Computed values

Task: estimate the DFT (r2SCAN) result for CaBePH (P3m1).
Answer: lattice parameter a 3.770 Å, length of lattice vector c 4.418 Å, D_calc 2.475 g/cm³ and mean nearest-neighbour distance 1.848 Å

Task: estimate the DFT-PBEsol result for CsKAgSb (P21/m) (-1.2% biaxial strain in the (001) plane).
Answer: minimum optical phonon frequency ω_min at the Γ point (imaginary modes negative) 44.00 1/cm

Task: estimate the hybrid DFT (HSE06) result for ordered Cd0.2Zn0.8Se (I-4m2, No. 119) (in the MgZn4Se5 lattice).
Answer: mean nearest-neighbour distance 2.475 Å and ⟨d⟩ from the Cd site to its 4 NNs 2.617 Å

Task: estimate the DFT (r2SCAN) result for NbIrTiAl (F-43m) (remark: not the ground state; without LO-TO splitting).
Answer: highest-frequency Γ mode without LO–TO splitting 312 1/cm

Q: What does rev-vdW-DF2 give for Lu3S2 (R-3m, No. 166)?
A: The volume per atom is 21.7 Å^3/atom.

Q: What does DFT (LDA) give for Ti4ZnCoN2 (Amm2, No. 38) ((010)-plane biaxial strain: -2.4%)?
A: The DOS near EF (about ±0.2 eV) is 0.580 states/eV per atom.

Q: What does vdW-DF give for YMnPb (P6_3/mmc, No. 194) (in the ScMnPb lattice)?
A: The DOS near EF (about ±0.2 eV) is 0.831 states/eV per atom, the spin polarization near the Fermi level is -50.93 % and the maximum local spin moment is 3.373 μ_B.

Task: estimate the DFT-PBEsol result for chalcopyrite zinc germanium phosphide (+1% biaxial (110) strain at constant perpendicular cell length).
Answer: minimum optical phonon frequency ω_min at the Γ point (imaginary modes negative) 95.02 1/cm

Task: estimate the DFT-PBEsol result for RbScTe2 (R-3m) (+1% uniaxial strain along [1-100]).
Answer: minimum optical phonon frequency ω_min at the Γ point (imaginary modes negative) 67.09 1/cm

Q: What does DFT-PBEsol give for WAgPtNi (I-4m2)?
A: The E_form is 0.20 eV per atom.

Q: What does PET-OMAD-S (machine-learned potential) give for B2PN (I-42d)?
A: The bulk modulus B is 232 GPa.

Task: estimate the r2SCAN+SOC result for ScIrGa2 (Cmcm, No. 63) (under 6 GPa pressure).
Answer: DOS near EF (about ±0.2 eV) 0.519 states/eV per atom

Task: estimate the hybrid DFT (HSE06) result for zinc aluminum selenide (P-42m, No. 111).
Answer: computed VBM–CBM gap 3.06 eV
Experiment gives ZnAl2Se4 (I-4) a band gap of 3.52 eV (at 13 K, by optical spectroscopy, on a single crystal).

Task: estimate the DFT-PBEsol result for Cd2MgZn3S2Se4 (P1, No. 1).
Answer: E_form -0.76 eV per atom

Q: What does DFT (LDA) give for Ga3AlN2As2 (P3m1)?
A: The DOS near EF (about ±0.2 eV) is 0.119 states/eV per atom.

Task: estimate the MACE-MPA-0 (machine-learned potential) result for Ag5Sn (R32).
Answer: polycrystalline shear modulus in the Voigt-Reuss-Hill approximation 19.02 GPa, Young's modulus (Voigt–Reuss–Hill average) 51.94 GPa, elastic constant C11 91.37 GPa, elastic constant C12 59.22 GPa, elastic constant C13 45.00 GPa and elastic constant C33 98.70 GPa